compound	space group	case	method	remark	result	lab value
B4N3P	Pm, no. 6	-	PBEsol	-	wavenumber of the lowest-lying optical phonon at the Brillouin zone centre (negative if imaginary) 257.0 cm^-1; direction-averaged optical dielectric constant 6.841; n_avg (long-wavelength limit, mean over directions) 2.616	-
In4CdP4S	R3m, no. 160	-	PET-OMAD-S (machine-learned potential)	-	K0 62 GPa	-
NbScO4	Cmc21, no. 36	+1.6% biaxial strain in the (001) plane	HSE06	-	calculated direct band gap 4.411 eV; strain-induced change in total energy 5.765 meV per atom; average in-plane stress (tensile positive) 4.460 GPa	unstrained NbScO4 (monoclinic wolframite-type, P2/c): band gap 4.8 eV (powder, UV-vis diffuse reflectance)
ordered In0.2Ga0.8P	I-4m2, no. 119	-	SevenNet-l3i5 (machine-learned potential)	-	mean atomic volume 21.9 Å³/atom	-
Sc4ZrRh	P4/mmm	-	r2SCAN	-	formation energy -0.33 eV atom⁻¹	-
AuSr	R-3m, no. 166	-	PBEsol	without LO-TO splitting	highest optical phonon frequency at Γ 133 cm^-1	-
Ga2NiCuCa	I-4m2, no. 119	-	SevenNet-l3i5 (machine-learned potential)	-	wavenumber of the lowest-lying optical phonon at the Brillouin zone centre (negative if imaginary) 66.86 cm^-1	-
K3Br2ClF6	C2/m, no. 12	-	r2SCAN	-	formation energy -1.89 eV atom⁻¹	-